{"formula": "orthorhombic WNi2", "sg": "Cmcm", "xc": "PBEsol", "lowest optical phonon at the zone centre (negative if imaginary) [cm⁻¹]": 129.2}
{"formula": "trigonal InSc3N2As2", "sg": "P3m1", "xc": "PET-MAD-S 1.6 (machine-learned potential)", "formation energy [eV per atom]": -0.91}
{"formula": "trigonal Zr4In2BC", "sg": "P-3m1", "xc": "MACE-MPA-0 (machine-learned potential)", "elastic constant C44 [GPa]": 59.99, "Poisson's ratio (Hill average)": 0.281, "longitudinal speed of sound in a polycrystal [km/s]": 5.188, "transverse speed of sound in a polycrystal [km/s]": 2.862, "elastic Debye temperature [K]": 357.4}
{"formula": "trigonal RbAu3Te2", "sg": "P-3m1", "xc": "WC", "remark": "doubtful: it relaxed to a cell whose proportions differ from the given one's by over 8%", "formation energy [eV per atom]": -0.19}
{"formula": "monoclinic Ga3BNP3", "sg": "Cm", "xc": "r2SCAN", "lowest optical phonon at the zone centre (negative if imaginary) [cm⁻¹]": 89.84}
{"formula": "hexagonal SrAg3AlGa", "sg": "P6_3/mmc", "xc": "PBEsol", "volume [Å³ per atom]": 20.1}
{"formula": "rhombohedral BaVO2", "sg": "R-3m", "xc": "HSEsol", "remark": "not the ground state", "largest spin moment on one atom [μB]": 2.344}
{"formula": "TlMnF6", "sg": "R-3", "case": "on the lattice of TlCoF6", "xc": "r2SCAN", "remark": "doubtful: the run may have ended in a false, metastable or unconverged electronic or spin state", "lowest optical phonon at the zone centre (negative if imaginary) [cm⁻¹]": 87.91}
{"formula": "W", "case": "+1% strain along [111], no Poisson relaxation", "xc": "r2SCAN+rVV10", "density of states within about 0.2 eV of the Fermi level [states/eV per atom]": 0.399, "mean Fermi velocity [10⁵ m/s]": 8.671, "Drude plasma energy (mean over directions) [eV]": 7.597, "Drude plasma energy (in the basal plane) [eV]": 7.610, "Drude plasma energy (along c) [eV]": 7.570, "resistivity times mean free path, ρλ (mean over directions) [10⁻¹⁶ Ω m²]": 8.778, "measured": "W (Im-3m): product of resistivity and mean free path 10.1 10⁻¹⁶ Ω m² (film, by Fuchs' model, Fuchs-Sondheimer fit of resistivity against thickness); unstrained W (Im-3m): plasma energy 6.41 eV (Drude fit by eye to infrared optical constants), plasma energy 7 eV (infrared surface-wave interferometry)"}
{"formula": "MnIr3Al2", "sg": "P-3m1", "xc": "LDA", "density of states within about 0.4 eV of the Fermi level [states/eV per atom]": 0.362, "spin polarisation near the Fermi level [%]": 69.71, "largest spin moment on one atom [μB]": 3.447}
{"formula": "monoclinic Cs2KCo3Se6", "sg": "C2/m", "case": "+2.4% (100) biaxial strain", "xc": "r2SCAN", "lowest optical phonon at the zone centre (negative if imaginary) [cm⁻¹]": 43.11}
{"formula": "monoclinic LuBiO4", "sg": "C2/c", "xc": "PBEsol", "remark": "without LO-TO splitting", "highest zone-center phonon frequency [cm⁻¹]": 619}
{"formula": "tetragonal LaZrAs", "sg": "P4/nmm", "xc": "PBEsol", "volume [Å³ per atom]": 23.9}
{"formula": "SnAs", "sg": "C2/m", "xc": "r2SCAN+D3(BJ)", "formation energy [eV per atom]": -0.08}
{"formula": "cubic TaRuRhGa", "sg": "F-43m", "case": "same cell size and shape as ZrRuRhGa", "xc": "WC", "density of states within about 0.2 eV of the Fermi level [states/eV per atom]": 0.993, "mean Fermi velocity [10⁵ m/s]": 2.300}
{"formula": "monoclinic CdHgZn2S4", "sg": "Cm", "xc": "HLE16", "mean electron effective mass [electron masses]": 0.25}